## trigonal Sc2InN3 (space group P-3m1, #164), -3.6% equibiaxial strain in (0001)
LDA results
calculated energy band gap: 0.59 eV

## orthorhombic La6Cu3Ni (space group Amm2, #38)
r²SCAN+SOC results
density of states within about 0.2 eV of the Fermi energy: 0.958 states/eV per atom

## trigonal Cu3AlNi2 (space group P3m1, #156)
PBEsol results
aggregate shear-wave velocity VS: 2.837 km/s
Debye temperature ΘD from the average sound velocity: 419.8 K

## monoclinic molybdenum diphosphide (space group C2/m, #12)
r2SCAN results
crystal density: 5.969 g/cm^3
mean nearest-neighbour distance: 2.391 Å
unit-cell edge length a: 8.478 Å
lattice constant b: 3.170 Å
lattice parameter c: 7.491 Å
β (conventional cell): 119.2 degrees
experiment: c = 7.472 Å (X-ray diffraction, on the paper's own axes)

## Mg3ZnO4 (space group P-6m2), -0.75% biaxial strain in the (0001) plane
HLE17 results
calculated energy band gap: 3.89 eV

## MgCaPt2Al2 (space group P-3m1)
PBEsol results
elastic tensor component C33: 73.56 GPa
elastic tensor component C44: 32.14 GPa
direction-averaged Drude plasma frequency: 5.922 eV
in-plane Drude plasma frequency: 6.400 eV
ħω_p,c: 4.828 eV
orientation-averaged ρλ product: 11.53 10⁻¹⁶ Ω m²

## tetragonal In3As2N (space group I-4m2, #119)
PET-OMAD-S (machine-learned potential) results
remark: without LO-TO splitting
ω_max(Γ): 382 1/cm

## trigonal RbCdAlBr6 (space group P312, #149)
LDA results
electron effective mass m*: 0.36 mₑ

## wurtzite Si0.5Ge0.5 (space group P63mc, #186), at a pressure of 1.5 GPa
HSE06 results
calculated Eg (direct): 1.197 eV

## orthorhombic ScSn (space group Cmcm, #63)
HSEsol results
density of states within about 0.2 eV of the Fermi energy: 0.433 states/eV per atom
⟨vF⟩: 5.672 10⁵ m/s

## tetragonal TiIr2Zn (space group P4/mmm, #123)
PET-OMAD-S (machine-learned potential) results
VRH shear modulus G: 70.90 GPa
Young's modulus E in the Hill approximation: 192.8 GPa
elastic tensor component C11: 333.7 GPa
elastic tensor component C12: 141.6 GPa
elastic tensor component C13: 219.3 GPa
elastic tensor component C33: 238.8 GPa

## tetragonal B2NP (space group I-42d, #122), -1.2% equibiaxial strain in (001)
SOGGA11 results
E_strain: 4.385 meV/atom
mean in-plane stress (negative in compression): -6.863 GPa